First-principles data

Within HSEsol+SOC, Cs2ZnSi (Cmcm) (-3% biaxial strain in the (001) plane, other dimensions held) is found to have a computed Eg of 0.94 eV.

Within HSE06 hybrid DFT, Ga1 Ge1 Mn6 (P4/mmm) ((100) biaxial strain, ε = +1%) is found to have a computed Eg of 0.00 eV.

Cs1 Fe1 Mn1 O6 (P-31m) (using the CsMnOsO6 cell parameters) was studied in BEEF-vdW, where its computed Eg equals 0.00 eV.

C6H3F5O3Se (P-1) (at 0.5 GPa) was studied in DD-r2SCANH, where its computed Eg equals 6.59 eV.

In2Al5P7 (R3m) (on the lattice of Ga2Al5P7) was studied in DFT-LDA, where its computed Eg equals 0.81 eV.

Within r2SCAN meta-GGA, Pb3 S4 Sn1 (Cmmm) is found to have a computed Eg of 0.15 eV.

Ag1 Cl1 Mg2 O6 (R3) was studied in EV93, where its computed Eg equals 0.00 eV.

Mg1 Pb2 S3 (Amm2) was studied in r2SCAN meta-GGA, where its computed Eg equals 0.94 eV.

As2SO2 (P1) (P1 order with 44% unlike pairs) was studied in DD-RSH-CAM, where its computed Eg equals 4.54 eV.

Cu2 Mg1 S1 Se3 Si1 (Cm) was studied in HSE06 hybrid DFT, where its computed Eg equals 2.22 eV.

Within DFT-LDA, C3 O1 Ti4 (R-3m) is found to have a computed Eg of 0.00 eV.

Ir1 Ni3 Ti4 (R-3m) (+1.6% biaxial (0001) strain at constant perpendicular cell length) was studied in HSE03, where its computed Eg equals 0.00 eV.

Ba5 Ga5 Sn1 (P-6m2) ((0001) biaxial strain, ε = +3.6%) was studied in HSE06 hybrid DFT, where its computed Eg equals 0.00 eV.

O2 Pb1 V1 (R-3m) (collinear uudd ordering) was studied in HSE06 hybrid DFT, where its computed Eg equals 0.00 eV.

ordered Sn0.75Ge0.25O2 (Immm) ((001) biaxial strain, ε = -2.4%) was studied in GLLB-SC, where its computed Eg equals 3.79 eV.

Co2NiAl (Fm-3m) (-0.8% uniaxial strain along [111]) was studied in DFT (PBEsol), where its computed Eg equals 0.00 eV.

Be1 Mg1 Mn2 Te4 (Cm) (uniaxial [010] strain of +4.5%, laterally clamped) was studied in r2SCAN50, where its computed Eg equals 4.96 eV.

Within HSEsol, skippenite (Bi2Se2Te) (+1.2% axial strain in the [0001] direction) is found to have a computed Eg of 1.34 eV. Experiment gives unstrained Bi2Se2Te (alloy, R-3m) a band gap of 0.25 eV (ARPES at 10-80 K).

Al3 Hf2 Ru1 (P6_3/mmc) (+2.4% axial strain in the [11-20] direction) was studied in HSE06 hybrid DFT, where its computed Eg equals 0.00 eV.

ordered Cd0.25Hg0.75Te (I-42m) was studied in SCAN+rVV10, where its computed Eg equals 0.00 eV.

Within HSE06 hybrid DFT, K2Li4Ac2BiSb3 (Cm) is found to have a computed Eg of 1.13 eV.

Bi1 Cl6 K1 Mg1 (P312) (at a pressure of 3 GPa) was studied in HSE06 hybrid DFT, where its computed Eg equals 4.94 eV.

Within DFT (PBEsol), ordered HgS0.75Te0.25 (Pm) (using the Cd4S3Te cell parameters) is found to have a computed Eg of 0.00 eV.

Within DFT-LDA, a sheet of Ti4Se3Te5 is found to have a computed Eg of 0.00 eV.

Within r2SCAN+rVV10, PbGe3SSe3 (Cm) (-2.25% uniaxial strain along [010], other dimensions held) is found to have a computed Eg of 0.29 eV.

Within DFT-LDA, CsMg2Pb2As3 (Pmmm) is found to have a computed Eg of 0.00 eV.

Au1 Ga3 O6 (P-1) (using the Sc3AuO6 cell parameters) was studied in DFT (PBEsol), where its computed Eg equals 1.23 eV.

Within BEEF-vdW, Al1 Au1 Mg3 Pt1 Y3 (P-6) is found to have a computed Eg of 0.00 eV.

C6H6N2OSe2 (P2_1) was studied in HSE06+D3(BJ), where its computed Eg equals 1.93 eV.

Within HSE06 hybrid DFT, Zn6CAs2 (P-31m) (at 10 GPa) is found to have a computed Eg of 0.00 eV.

BaSrZn6In (P-3m1) (P-3m1 order with 0% unlike pairs) was studied in r2SCAN meta-GGA, where its computed Eg equals 0.00 eV.

S2 Se2 Sn1 Ti1 (Cm) (-2.4% axial strain in the [010] direction) was studied in HSE06+D3(BJ), where its computed Eg equals 0.00 eV.